Simulation summary

Formula; Space group; System; Theory; Remark; Cell volume per atom [Å³/atom]; observed
MnCo2AgN; P4/mmm; -; PBEsol; -; 11.0; -
Ba2LaO6Ta; Fm-3m; -; r2SCAN+rVV10; -; 16.3; -
AgS2; Cc; -; PBEsol; -; 20.6; -
ordered Ge0.625Si0.375; Cm; (010) plane strained biaxially by +1%; HSE06; -; 22.1; -
Rh3V; Pm-3m; +0.75% [111] uniaxial strain; HSE06; -; 13.3; unstrained Rh3V (Pm-3m): volume = 13.66 Å³/atom (diffraction)
Ga2S3; Imm2; -; LDA; -; 20.6; Ga2S3 (Cc): volume = 21.34 Å³/atom (294 K, diffraction)
Al4CdP4Te; R3m; -1% [11-20] uniaxial strain; r2SCAN; -; 22.7; -
AgAlS4Sn; I-4; -; LDA; -; 22.1; -
FeIn2Si; P63/mmc; -; r2SCAN; doubtful: it relaxed to a cell whose proportions differ from the given one's by over 8%; 19.7; -
LaAgCdSb2; P3m1; at 1 GPa; HSE06; -; 28.2; -
Cu4ScZn; F-43m; -; HSE06; -; 14.0; -
BeZnS2; P3m1; -2% uniaxial strain along [1-100]; r2SCAN; -; 16.8; -
Mg6O3SSe2; P1; at 6 GPa; SCAN+rVV10; -; 14.6; -
ordered Mo0.5W0.5Te2; P-3m1; 2/2 SL; r2SCAN+rVV10; -; 25.7; -
B2FeInO6; R-3; +2% [11-20] uniaxial strain; HSE06; not the ground state; 9.8; -
AuFNa2; R-3m; -; PBEsol; -; 15.9; -
Ti3Al5; Cmmm; -; GAM; -; 15.5; -
AlInNa2S4; I-4; -; PET-OMAD-S (machine-learned potential); -; 24.2; -
MgCdZn2Te4; Amm2; -; PET-OMAD-S (machine-learned potential); -; 32.5; -
HfZrGa2; Amm2; -; PET-OMAD-S (machine-learned potential); -; 18.5; -
Al3AsSb2; Imm2; at 4.5 GPa; r2SCAN; -; 25.5; -
Hf2Pd3Zn6Zr; Imm2; -; r2SCAN+rVV10; -; 15.7; -
PdPt3S4; C2/m; -; PBEsol; -; 16.6; -
Ba2Ca2OP2; I4/mmm; -; PET-OMAD-S (machine-learned potential); -; 24.9; -
B2 PdAl; Pm-3m; +2.4% biaxial strain in the (001) plane; PET-MAD-S 1.6 (machine-learned potential); -; 14.4; -
LuRb2S4Sc; P-3m1; -; r2SCAN; -; 25.2; -
Ni2Sc2Si; Immm; -; HSE12s; -; 15.2; -
La2LiO2S4Ta; P1; -; r2SCAN; -; 20.2; -
AgInSe3Zr; P21/m; -; PBEsol; -; 24.0; -
Ru2SiZr; Fm-3m; -1% [001] uniaxial strain; vdW-DF-cx; -; 14.6; -
BiSb5WO12; P1; -; MACE-MPA-0 (machine-learned potential); -; 17.1; -
TiO2-II; Pbcn; +1.2% uniaxial strain along [010]; PBEsol; -; 10.2; unstrained TiO2 (P42/mnm): volume = 10.39 Å³/atom (300 K, diffraction)